When WRuNi2 (P4/mmm) is calculated with LAK (remark: doubtful), the mean Fermi velocity is 2.739 10⁵ m/s.

We ran r²SCAN+rVV10 on Ti<sub>3</sub>Ta<sub>2</sub>NbFe<sub>3</sub>Ru<sub>3</sub> (Cmm2) and found that its density of states within about 0.4 eV of the Fermi level is 0.576 states/eV per atom, its spin polarisation near the Fermi level is 44.06 % and its largest spin moment on one atom is 1.692 μB.

We ran GGA-PBEsol on Ga3AlP2N2 (Pm) and found that its shear modulus (Hill average) is 66.91 GPa, its Young's modulus (Hill average) is 169.7 GPa, its highest zone-centre vibration of the computed cell is 659.0 cm⁻¹, its energy of mixing from Ga3AlP4 and Ga3AlN4 in the Pm structure is 162.8 meV/atom, its Poisson's ratio (Hill average) is 0.268 and its Vickers hardness (empirical estimate) is 10.10 GPa.

When Ag2PbS3 (Cmc21) is calculated with HSE06 (remark: doubtful: the gap is so narrow that the bands may be crossed or inverted), the calculated smallest direct gap is 0.110 eV.

When TlCl<sub>2</sub>Br (Cm) is calculated with SevenNet-l3i5+D3(BJ) (machine-learned potential) (remark: without LO-TO splitting), the top optical phonon is 226 cm⁻¹.

We ran HSE06 on Lu2AsBi (R-3m) (remark: without LO-TO splitting) and found that its top optical phonon is 165 cm⁻¹.

When CaCo<sub>2</sub>O<sub>6</sub> (P-31m) is calculated with PBEsol+SOC, the calculated band gap is 0.0 eV.

We ran optB86b-vdW on ZnInGaSnN<sub>4</sub> (Pm) and found that its volume is 14 Å³ per atom.

When LT-TiPtGe (uniaxial [110] strain of -0.75%) is calculated with r²SCAN, the energy relative to the unstrained cell is 0.573 meV/atom and the uniaxial stress, positive in tension is -1.388 GPa.

When Sr<sub>2</sub>Sc (I4/mmm) is calculated with GGA-PBEsol, the energy of formation is 0.3 eV per atom.

When LiIrBi2O6 (R3) is calculated with PET-OMat-S (machine-learned potential), the volume is 13 Å³ per atom.

We ran r²SCAN on InGaSe<sub>2</sub> (Cc) and found that its volume is 27 Å³ per atom.

When La<sub>6</sub>Sb<sub>3</sub>Se<sub>2</sub>S (C2/m) is calculated with MACE-MPA-0 (machine-learned potential), the energy of formation is -1.6 eV per atom.

When ReMoS3Te (P3m1) is calculated with rVV10, the volume is 20 Å³ per atom.

When TiCu2Ge (P4/mmm) is calculated with SevenNet-l3i5 (machine-learned potential), the lowest optical phonon at the zone centre (negative if imaginary) is 90.54 cm⁻¹.

We ran rSCAN on PdCuGa<sub>2</sub> (Fm-3m) and found that its density of states within about 0.2 eV of the Fermi level is 0.202 states/eV per atom and its mean Fermi velocity is 12.36 10⁵ m/s.

When NaMnSb (P4/nmm) (uniaxial [100] strain of -1%) is calculated with LDA, the net moment is 0.0 μB per atom.

We ran r²SCAN on Pb4SiGe3 (P3m1) (-2.25% biaxial strain in the (10-10) plane) and found that its volume is 30 Å³ per atom.

We ran GGA-PBEsol on Ca<sub>2</sub>PdAu (Immm) and found that its density of states within about 0.4 eV of the Fermi level is 0.442 states/eV per atom.

When RuRh<sub>2</sub>Zn (I-4m2) is calculated with GGA-PBEsol (remark: doubtful), the Drude plasma energy (mean over directions) is 5.131 eV and the Drude plasma energy (in the basal plane) is 5.718 eV.

We ran r²SCAN on D022 WNi<sub>3</sub> and found that its density is 12.90 g/cm³, its mean distance to the nearest neighbour is 2.510 Å, its lattice constant a is 3.549 Å, its lattice constant c is 7.358 Å and its mean distance from the W site to its 12 nearest neighbours is 2.541 Å.

We ran B1WC on Sr<sub>3</sub>CaBr<sub>8</sub> (I4/mmm) (uniaxial [001] strain of -1.5%) and found that its calculated band gap is 5.0 eV.

We ran r²SCAN+D4 on AgAl<sub>2</sub>Te<sub>3</sub>I (Cm) (remark: doubtful: it includes the strain energy of another functional's geometry) and found that its energy of formation is -0.5 eV per atom.

We ran GGA-PBEsol on SrAg<sub>2</sub>O<sub>2</sub> (I4<sub>1</sub>/amd) and found that its volume is 16 Å³ per atom.

We ran r²SCAN on Zr<sub>2</sub>Al (I4/mcm) (uniaxial [100] strain of +4.5%) and found that its lattice constant c is 5.393 Å, its density is 5.433 g/cm³, its mean distance to the nearest neighbour is 2.857 Å, its shortest distance from Al to its first shell of neighbours is 2.696 Å, its longest distance from Al to its first shell of neighbours is 2.956 Å and its mean transverse strain is -1.459 %. In experiments on unstrained Zr2Al (I4/mcm), a = 6.854, c = 5.501 Å (powder, X-ray diffraction). In experiments on unstrained Zr2Al (phase not stated), the density is 5.654 g/cm³ (X-ray density).

We ran GGA-PBEsol on Ni6GaAs (P4/mmm) (remark: doubtful) and found that its resistivity at 300 K is 42 μΩ cm.

We ran GGA-PBEsol on YAu<sub>2</sub>AgGa<sub>2</sub> (P-3m1) and found that its energy of formation is -0.5 eV per atom.

When rock-salt ZnO (Fm-3m) (uniaxial [001] strain of +0.75%) is calculated with DD-RSH-CAM, the calculated band gap is 3.7 eV. In experiments on unstrained ZnO (wurtzite, P63mc), the band gap is 3.2 eV.

We ran PET-OMAD-S (machine-learned potential) on ScInS<sub>2</sub> (R3m) and found that its energy of formation is -1.3 eV per atom.

When CaAu<sub>2</sub>AgZn<sub>2</sub> (P-3m1) (-3% equibiaxial strain in (0001)) is calculated with r²SCAN, the lowest optical phonon at the zone centre (negative if imaginary) is 61.66 cm⁻¹.

We ran GGA-PBEsol on Ca<sub>4</sub>Au<sub>4</sub>BiSb<sub>3</sub> (P-43m) and found that its bulk modulus is 64 GPa.

We ran PET-OMat-S (machine-learned potential) on HgZnSSe (P6<sub>3</sub>mc) and found that its volume is 25 Å³ per atom.